Simulation summary

| crystal | symmetry | system | functional | result | measured |
|---|---|---|---|---|---|
| BiInSb2Te6 | Pm | sheet, 2 layers | r2SCAN+D3(BJ) | calculated minimum direct band gap 0.637 eV | - |
| Mn2CoAl | F-43m | gold substituting for aluminum, 12.5% Au doping | PBEsol+DMFT | largest paramagnetic-state d-shell local moment at long times 3.250 Bohr magnetons; maximum instantaneous local moment of a d shell 3.483 Bohr magnetons | - |
| LaZrSi | P4/nmm | (100) surface, 4.3 Å film | PET-MAD-S 1.6 (machine-learned potential) | E_surf 1.27 J m-2 | - |
| IrAg2Zn8 | Immm | - | LDA | density of states within about 0.4 eV of the Fermi energy 0.254 states/eV per atom | - |
| La2Pd4Al3Si | P-4m2 | platinum substituting for palladium (site 2 of 3), 1 in every 16 substituted | r2SCAN+SOC | substitutional energy -0.64 eV | - |
| rubidium cobalt fluoride (RbCoF3) | P4/mmm | copper substituting for cobalt, 1 in every 6 substituted | GGA-PBEsol | substitutional energy 0.09 eV | - |
| Ti3VS8 | Immm | - | r²SCAN | calculated density 3.250 g cm⁻³; nearest-neighbor distance averaged over all atoms 2.351 Å; lattice parameter a 6.804 Å; lattice parameter b 8.225 Å; lattice parameter c 8.237 Å; avg. distance from Ti to its 6 NNs 2.409 Å | - |
| VGeSb | - | (100) film, about 7 Å thick (on the ordered crystal's own axes), with Ti for the outermost V | GGA-PBEsol | vacuum work function 4.15 eV | - |
| WMoRuNi | Pmm2 | titanium substituting for molybdenum, 1 in every 8 substituted | MACE-MPA-0 (machine-learned potential) | substitutional energy -0.75 eV | - |
| Lu2PbCl2 | R-3m | - | r2SCAN+D3(BJ) | average volume per atom 27.2 A^3/atom | - |
| V5Se4 | I4/m | silicon substituting for vanadium (12-fold site), 6.67% Si doping | HSE | density of states within about 0.4 eV of the Fermi energy 0.256 states/eV per atom | - |
| ThIrBi(110) surface | F-43m | thickness t = 7.2 Å | r²SCAN | E_surf 1.08 J m-2 | - |
| AgCuAl2Te4(100) surface | I-42m | thickness t = 6.1 Å | HSE | calculated bandgap energy 1.44 eV | - |
| Pd3Pb2Se2 | R-3m | neutral Pb interstitial, 28-atom cell, from the pure elements | GGA-PBEsol | formation enthalpy 1.97 eV | - |
| Ca2MnO4 | Pbam | (010) surface, 4.6 Å film | HSE | calculated bandgap energy 2.69 eV | - |
| Ba2ThS6(100) surface | P42/nmc | thickness t = 8.2 Å | HISS | calculated bandgap energy 2.15 eV | bulk Ba2ThS6 (P42/nmc): band gap 2.46 eV (optical measurement) |